First-principles data

compound & space group & functional & average volume per atom [Å³/atom] & expt. \\
\hline
NaTi$_{2}$O$_{4}$ & Pmmn, #59 & r²SCAN+U & 13 & NaTi2O4 (Pnma): volume = 10.51 Å³/atom (diffraction) \\
NaCu$_{2}$Mo$_{2}$Cl$_{9}$ & P-6, #174 & r2SCAN & 24 & - \\
lead scandium tantalate & R3, #146 & r2SCAN & 14 & - \\
CsAgBr$_{3}$ & P6$_{3}$/mmc, #194 & r2SCAN & 32 & - \\
2H-AgGaO2 & P63/mmc & HSE06 & 12 & AgGaO2 (Pna21): volume = 13.59 Å³/atom (293 K, diffraction) \\
Y2Mg7S10 & C2/m & PBE & 20 & - \\
MgSi$_{2}$O$_{3}$(SO$_{4}$)$_{2}$ & C2, #5 & HSE06 & 15 & - \\
LiWF5 & P4/n & r²SCAN+U & 14 & - \\